DFT results

* KRbLi2S2 [P4mm]: HSE06 calculated E_g (direct) 3.954 eV
* CdZn4Se5 [R3m], under biaxial strain of -2.25% in the (0001) plane: revM11 (remark: doubtful: the k-mesh, or the interpolation on it, may be too coarse) calculated E_g (direct) 7.757 eV; vs experiment: Cd0.2Zn0.8Se (alloy, zincblende, F-43m): band gap = 2.37 eV (film, 300 K, spectroscopic ellipsometry)
* Pb3Sn2S4Se [R3m], +1.6% biaxial strain in the (0001) plane, other dimensions held: HSE06 calculated E_g (direct) 0.537 eV
* silica (SiO2) [C222_1], shear strain of +2.4% between the [100] and [010] directions: DD-r2SCANH calculated E_g (direct) 10.57 eV; vs experiment: unstrained SiO2 (P42/mnm): optical gap = 8.75 eV (single crystal, 290 K, optical absorption threshold)
* beta-sodium disulfide: LDA calculated E_g (direct) 1.113 eV
* Lu3O4Br [P4/mmm], on the lattice of La3O4Br: HSE06 calculated E_g (direct) 3.686 eV
* HfSnGe2O8 [Cmmm]: r2SCAN0 calculated E_g (direct) 4.889 eV
* Li2ZnSnSeTe3 [Cm]: HSE06 calculated E_g (direct) 1.374 eV